| Crystal | Symmetry | Case | Theory | Remark | ω$_{max}$(Γ) [cm⁻¹] | experimental value |
|---|---|---|---|---|---|---|
| Sr$_{4}$Rh$_{4}$PbSi$_{3}$ | No. 107 | - | GGA-PBEsol | without LO-TO splitting | 354 | - |
| GeSiC | No. 156 | at 12 GPa | PET-OMat-S (machine-learned potential) | without LO-TO splitting | 782 | - |
| Ca2AlTaO6 | Fm-3m | on the lattice of Sr2AlTaO6 | r²SCAN | without LO-TO splitting | 872 | - |
| D022 hafnium trialuminide | - | - | HISS | without LO-TO splitting | 342 | - |
| ZrSn$_{2}$ | No. 140 | at the lattice parameters of NbSn$_{2}$ | HSE | without LO-TO splitting | 287 | - |
| silica | No. 182 | - | r2SCAN+D3(BJ)-ATM | without LO-TO splitting | 1276 | SiO2 (rutile (stishovite), P42/mnm): highest zone-centre phonon 967 cm⁻¹ (Raman scattering) |
| ZnGaAlSeTe3 | P1 | - | HSE | without LO-TO splitting | 340 | - |
| Rb$_{2}$MgGeTe$_{4}$ | No. 121 | (100) biaxial strain, ε$_{∥}$ = +1.6%, ε$_{⊥}$ = 0 | GGA-PBEsol | without LO-TO splitting | 254 | - |